PBEsol predicts that InGaAl2N4 (space group Cm) (+2% biaxial strain in the (001) plane) has a cell volume per atom of 12.2 Å³ per atom. PET-OMAD-S (machine-learned potential) predicts that a two-dimensional crystal of SSe$_3$Ti$_2$ (+0.75% in-plane uniaxial strain perpendicular to the shortest lattice vector) has a strain-induced change in total energy of 0.344 meV per atom and a σ$_{2D}$ (uniaxial, tensile positive) of 0.427 N/m. LDA predicts that Co$_3$RuSi$_8$ (space group R-3m, rhombohedral) has a near-Fermi-level density of states (DOS, window half-width ≈ 0.4 eV) of 0.367 states/eV per atom. r2SCAN predicts that AlAs$_3$Ga$_3$N (space group Cm, monoclinic) (remark: doubtful: it includes the strain energy of another functional's geometry) has a formation energy per atom of -0.41 eV/atom. LDA gives c-BP ((001) biaxial strain, ε = -3%) a strain-induced change in total energy of 27.23 meV per atom and an average of the two in-plane principal stresses (tension taken as positive) of -13.46 GPa. Experiment gives Cu3Se4V (P-43m) a = 5.569 Å (powder). PBEsol predicts that Cu$_3$Se$_4$V (space group P-43m, cubic) has a D$_{calc}$ of 5.487 g/cm³, a mean nearest-neighbour distance of 2.364 angstrom, an a-axis length of 5.526 angstrom and an average distance from the Se site to its 4 nearest neighbors of 2.374 angstrom. rigid-ion Morse (force field) gives CaO$_6$SrTiZr (space group I-4, tetragonal) ([100] axis strained uniaxially by +1%) a strain-induced change in total energy of 0.806 meV per atom and a uniaxial stress σ (positive in tension) of 2.033 GPa. PET-OMat-S (machine-learned potential) predicts that Ca$_3$La$_3$Sn$_2$ (space group Pmmm, orthorhombic) has a cell volume per atom of 32.4 Å³ per atom. PBE+D3(BJ) predicts that 3R-MoSSe ([11-20] axis strained uniaxially by -2%) has a static k value of 14.3. revPBE predicts that CGeSn$_2$ (space group R3m, rhombohedral) has a near-Fermi-level density of states (DOS, window half-width ≈ 0.2 eV) of 0.179 states/eV per atom. LDA gives Al$_2$SSe (space group P-6m2, hexagonal) an effective mass of electrons of 0.49 mₑ. PBE predicts that LaS$_3$Y (space group P3m1, trigonal) has an a-axis length of 4.523 angstrom, a c-axis lattice parameter of 7.111 angstrom, a D$_{calc}$ of 4.271 g/cm³, a mean nearest-neighbour distance of 2.795 angstrom, a minimum first-shell distance around S of 2.685 angstrom and a distance from sulfur to the furthest atom in its first coordination sphere of 3.712 angstrom. When NTi (Fm-3m) is measured, the volume is 9.51 Å³/atom (diffraction). PET-OMAD-S (machine-learned potential) predicts that NTi (space group P6$_3$/mmc, hexagonal) has a cell volume per atom of 9.5 Å³ per atom. PBEsol gives C$_2$TaV (space group P4/mmm, tetragonal) an elastic stiffness c13 of 119.1 GPa, an elastic stiffness c33 of 745.2 GPa, an elastic stiffness c44 of 187.1 GPa, an isotropic Poisson ratio (VRH) of 0.218, a longitudinal wave speed c$_L$ in a polycrystal of 7.721 km/s and a polycrystalline shear wave velocity of 4.634 km/s. PBE+U predicts that K$_2$O$_4$VZn (space group Cmc2$_1$, orthorhombic) has a cell volume per atom of 17.7 Å³ per atom. PET-OMat-S (machine-learned potential) predicts that BiNbO$_8$Si$_2$ (space group I-4m2, tetragonal) ([001] axis strained uniaxially by +0.75%) has a strain-induced change in total energy of 0.701 meV per atom and a uniaxial stress σ (positive in tension) of 2.488 GPa.